DFT results

At the PBEsol level, a (110) slab of In3Ga2Te5 (indium gallium telluride) (I4/mmm, no. 139) (9.1 Å slab) shows a work function of 4.61 eV.

According to BEEF-vdW, MgRh2PdB (P4/mmm) has a density of states within about 0.4 eV of the Fermi level of 0.797 states/eV per atom.

According to LDA, a (101) slab of Mg-Pt compound Mg5Pt3 (I4/mcm, no. 140) (4.7 Å slab) has a calculated band gap of 0.00 eV.

According to PBEsol, PbSbO2I (Cmcm, no. 63) has an elastic Debye temperature of 217.3 K.

At the SG4 level, the Ca-Bi compound CaBi (P63/mmc, no. 194) shows a density of states within about 0.2 eV of the Fermi level of 0.351 states/eV per atom and a mean Fermi velocity of 7.691 10⁵ m/s.

At the SevenNet-l3i5 (machine-learned potential) level, La3AlO (lanthanum aluminum oxide) (Cmcm, no. 63) shows a lowest optical phonon at the zone centre (negative if imaginary) of 47.59 cm⁻¹.

According to HSE06, Mg2SiO4(001) surface (Fddd, no. 70) (10.8 Å slab) has a calculated band gap of 5.07 eV. Measurements on bulk Mg2SiO4 (forsterite, Pnma) find a band gap of 8.8 eV.

At the PBEsol level, substitutional Lu on the Hf site (Lu_Hf) in NaBiHf2O6 (sodium bismuth hafnium oxide) (C2/m, no. 12) (1 of 6 replaced) shows a substitution energy of 1.86 eV.

At the HSE06 level, a (001) film of WAl (about 12 Å thick ({100} on the underlying cubic axes), with Pt for the outermost Al) shows a calculated band gap of 0.00 eV.

According to vdW-DF3-opt2, a (11-20) slab of CsPtF6 (cesium platinum fluoride) (R-3m, no. 166) (12.0 Å slab) has a calculated band gap of 0.00 eV.

According to MACE-MPA-0 (machine-learned potential), a (110) slab of Nd-Cu-Cd compound Nd2Cu2Cd (Cmmm, no. 65) (4.0 Å slab) has a surface energy of 0.97 J/m².

According to MACE-MPA-0+D3(BJ) (machine-learned potential), substitutional Sc on the Zn site (Sc_Zn) in chalcopyrite ZnSnP2 (1 of 10 replaced) has a substitution energy of -0.95 eV.

At the HSE06 level, rock-salt RaO shows a calculated band gap of 3.12 eV.

At the LDA level, a sheet of In2SiS3 (P-1) (3 layers) shows a hole mass (harmonic mean over directions) of 2.296 m_e.

According to HSE06, substitutional Mn on the Cu site (Mn_Cu) in 2H-ScCuO2 (P63/mmc, no. 194) (1 of 8 replaced) has a calculated widest gap near the Fermi level of 1.376 eV, a calculated gap between filled and empty levels of 1.047 eV, a net spin moment of the cell of 4 μB and a largest spin moment on one atom of 3.665 μB. In experiments on undoped ScCuO2 (phase not stated), the optical gap is 3.3 eV.

According to LDA, the Au-Cu-In-Sn compound AuCu2InSn4 (P-3m1, no. 164) (remark: doubtful: it includes the strain energy of another functional's geometry) has an energy of formation of 0.02 eV per atom.

At the HSE06 level, a thin film exposing the (110) face of W-Ir-Co compound WIr3Co2 (~8 Å thick, indexed on the ordered crystal's axes, outermost Co replaced by Ni) shows a net moment of 0.70 μB per atom.

At the GW (G0W0@r²SCAN) level, Ca substituting for Zn in ZnTe (F-43m) (1 in 16) shows a calculated widest gap near the Fermi level of 2.328 eV and a calculated gap between filled and empty levels of 2.328 eV. As measured, undoped ZnTe (F-43m) has a band gap of 2.39 eV (2 K).

According to DD-r²SCANH, neutral interstitial Pt (Pt_i) in Cs2PtH4 (cesium platinum hydride) (P42/mnm, no. 136) (28-atom host supercell) has a calculated widest gap near the Fermi level of 4.335 eV and a calculated gap between filled and empty levels of 4.335 eV.

According to r2SCAN, a (11-20) slab of SrPdP (strontium palladium phosphide) (P63/mmc, no. 194) (4.1 Å slab) has a work function of 3.13 eV.

At the PBEsol level, a neutral Ga vacancy in SrPtGa (P-6m2) (24-atom cell) shows a density of states within about 0.4 eV of the Fermi level of 0.571 states/eV per atom.

According to r2SCAN, Be substituting for Cd in wurtzite CdTe (P63mc) (1 in 18) has a lattice constant a of 4.597 Å, a lattice constant c of 7.547 Å, a mean distance from the doped site to its 4 nearest neighbours of 2.516 Å and a change in volume per atom of -2.377 %.

At the PBEsol level, RbMgSbBr6(11-20) surface (P312, no. 149) (3.5 Å slab) (remark: doubtful: the cell's symmetry or starting geometry may have kept it from a lower structure) shows an ionization potential of 6.38 eV.

According to PBEsol, a thin film exposing the (100) face of Rh-Pd-Ni compound RhPd4Ni4 (thickness t ≈ 8 Å (ordered-cell indices)) (remark: doubtful: the average over energy may be far from the value at the Fermi level itself, and can even change the other way) has a density of states within about 0.2 eV of the Fermi level of 1.419 states/eV per atom.